Computed values

Crystal; Symmetry; System; Theory; Remark; Result; observed
Zr₂NS; #123; -; DFT (PBE); -; "density of states within about 0.2 eV of the Fermi level 0.546 states/eV per atom; mean Fermi velocity 7.797 10⁵ m/s"; -
HfSnSe3Te; Cm; -; SCAN; -; density of states within about 0.2 eV of the Fermi level 0.235 states/eV per atom; -
Ca₂TiNiO₆; #123; -; DFT (LDA); doubtful; density of states within about 0.2 eV of the Fermi level 0.382 states/eV per atom; -
Al₂Ga₂NAs₃; #6; -; vdW-DF-cx; -; density of states within about 0.2 eV of the Fermi level 0.029 states/eV per atom; -
ZrHf₂C₂N; #156; -; DFT (PBEsol); -; "density of states within about 0.2 eV of the Fermi level 0.168 states/eV per atom; Drude plasma energy (mean over directions) 5.366 eV; Drude plasma energy (in the basal plane) 5.759 eV; Drude plasma energy (along c) 4.479 eV; resistivity times mean free path, ρλ (mean over directions) 15.36 10⁻¹⁶ Ω m²; resistivity times mean free path, ρλ (in the basal plane) 13.34 10⁻¹⁶ Ω m²"; -
ordered AuIn₀.₅Ga₀.₅O₂; #12; -; vdW-DF; -; density of states within about 0.2 eV of the Fermi level 0.107 states/eV per atom; -
NbRuCo; #74; -; DFT (PBE); -; density of states within about 0.2 eV of the Fermi level 1.353 states/eV per atom; -
CrVS4; P-6m2; +0.75% biaxial strain in the (0001) plane; rev-vdW-DF2; -; "density of states within about 0.2 eV of the Fermi level 0.410 states/eV per atom; spin polarisation near the Fermi level -22.14 %; largest spin moment on one atom 0.527 μB"; -
CdI2-type platinum diselenide; -; under uniaxial strain of +2.4% in the [11̄00] direction; DFT (LDA); -; "density of states within about 0.2 eV of the Fermi level 0.253 states/eV per atom; energy relative to the unstrained cell 4.167 meV/atom; uniaxial stress, positive in tension 2.864 GPa"; -
ferrite (iron); -; under biaxial strain of +3% in the (001) plane, other dimensions fixed; DFT (PBEsol); -; "density of states within about 0.2 eV of the Fermi level 1.033 states/eV per atom; mean Fermi velocity 3.651 10⁵ m/s; spin polarisation near the Fermi level 37.12 %; largest spin moment on one atom 2.306 μB"; unstrained Fe (bcc, Im-3m): ordered moment 2.2 μB (for Fe, 0 K, neutron diffraction)
KNi2Se2; I4/mmm; -; DFT (LDA); -; density of states within about 0.2 eV of the Fermi level 1.056 states/eV per atom; -
HfPdAl; #216; -; optB88-vdW; -; "density of states within about 0.2 eV of the Fermi level 1.791 states/eV per atom; mean Fermi velocity 1.494 10⁵ m/s"; -
palladium monosilicide (PdSi); #225; P = 1.5 GPa; DFT (PBE); -; "density of states within about 0.2 eV of the Fermi level 0.535 states/eV per atom; mean Fermi velocity 9.446 10⁵ m/s"; -
NbAsI; #156; -; PBE+D3(BJ); -; "density of states within about 0.2 eV of the Fermi level 0.778 states/eV per atom; mean Fermi velocity 3.601 10⁵ m/s"; -
Ti₂NTe; #25; same cell size and shape as Hf₂NTe; DFT (PBE); -; "density of states within about 0.2 eV of the Fermi level 0.806 states/eV per atom; spin polarisation near the Fermi level -7.48 %; largest spin moment on one atom 0.410 μB"; -
Ru4CoPtNi2; P4/mmm; -; DFT (PBE); -; "density of states within about 0.2 eV of the Fermi level 1.325 states/eV per atom; spin polarisation near the Fermi level -5.82 %; largest spin moment on one atom 1.340 μB"; -
Hf2MoN3; Immm; -; DFT (r2SCAN); -; density of states within about 0.2 eV of the Fermi level 0.351 states/eV per atom; -
Pd₃Fe; #12; -; DFT (PBE); -; "density of states within about 0.2 eV of the Fermi level 0.910 states/eV per atom; mean Fermi velocity 3.287 10⁵ m/s; spin polarisation near the Fermi level -66.20 %; largest spin moment on one atom 3.313 μB"; Pd3Fe (Pm-3m): ordered moment 3 μB (for Fe, neutron diffraction)
GdYBi₂; #166; -; DFT (r2SCAN); doubtful; "density of states within about 0.2 eV of the Fermi level 0.109 states/eV per atom; spin polarisation near the Fermi level 23.41 %"; -
NbS2; -; sheet, +1.5% uniaxial strain in its plane, at right angles to a shortest lattice vector; DFT (PBE); -; "density of states within about 0.2 eV of the Fermi level 0.896 states/eV per atom; energy relative to the unstrained cell 1.682 meV/atom; uniaxial stress, positive in tension 1.277 N/m"; -
Co4Al3Si; R3; +0.8% biaxial strain in the (0001) plane; DFT (LDA); -; "density of states within about 0.2 eV of the Fermi level 0.862 states/eV per atom; spin polarisation near the Fermi level -12.94 %; largest spin moment on one atom 0.464 μB"; -
Ni₂RuGe; #225; -; PW91; -; "density of states within about 0.2 eV of the Fermi level 1.316 states/eV per atom; mean Fermi velocity 1.727 10⁵ m/s"; -
manganese selenide (MnSe); #194; -; revPBE; not the ground state; "density of states within about 0.2 eV of the Fermi level 0.609 states/eV per atom; mean Fermi velocity 3.397 10⁵ m/s; spin polarisation near the Fermi level 17.54 %; largest spin moment on one atom 4.221 μB"; -
GaAlNAs; #156; -1% (0001) biaxial strain; DFT (PBEsol); -; "density of states within about 0.2 eV of the Fermi level 0.118 states/eV per atom; energy relative to the unstrained cell 2.174 meV/atom; mean in-plane stress, positive in tension -2.018 GPa"; -
tungsten mononitride (WN); #194; -4.5% (0001) biaxial strain; DFT (PBEsol); -; "density of states within about 0.2 eV of the Fermi level 0.370 states/eV per atom; energy relative to the unstrained cell 117.5 meV/atom; mean in-plane stress, positive in tension -45.10 GPa"; -
CuPt-ordered InSb₀.₅As₀.₅; -; -; DFT (PBE); -; "density of states within about 0.2 eV of the Fermi level 0.036 states/eV per atom; energy relative to the I-42d structure 14.80 meV/atom"; -
Cu3Au-type TaIr₃; -; under biaxial strain of +2.25% in the (001) plane, other dimensions fixed; DFT (r2SCAN); -; "density of states within about 0.2 eV of the Fermi level 0.337 states/eV per atom; mean Fermi velocity 6.260 10⁵ m/s; energy relative to the unstrained cell 35.48 meV/atom; mean in-plane stress, positive in tension 16.13 GPa"; -
In₂PBi; #160; -; DFT (PBEsol); -; "density of states within about 0.2 eV of the Fermi level 0.163 states/eV per atom; mean Fermi velocity 3.852 10⁵ m/s"; -
Cr₂PtSe₂Te₄; #156; -1.5% (0001) biaxial strain; rev-vdW-DF2; -; "density of states within about 0.2 eV of the Fermi level 0.424 states/eV per atom; spin polarisation near the Fermi level 41.81 %; largest spin moment on one atom 2.769 μB; energy relative to the unstrained cell 3.614 meV/atom; mean in-plane stress, positive in tension -1.561 GPa"; -
Pb2NCl; P-4m2; -; DFT (PBE); -; "density of states within about 0.2 eV of the Fermi level 0.450 states/eV per atom; mean Fermi velocity 3.480 10⁵ m/s"; -
Pd₃Ni₃Zn₂N₂; #99; -; DFT (PBEsol); -; density of states within about 0.2 eV of the Fermi level 0.609 states/eV per atom; -
HfTaS₂Se₂; -; isolated sheet; PW91; -; density of states within about 0.2 eV of the Fermi level 0.353 states/eV per atom; -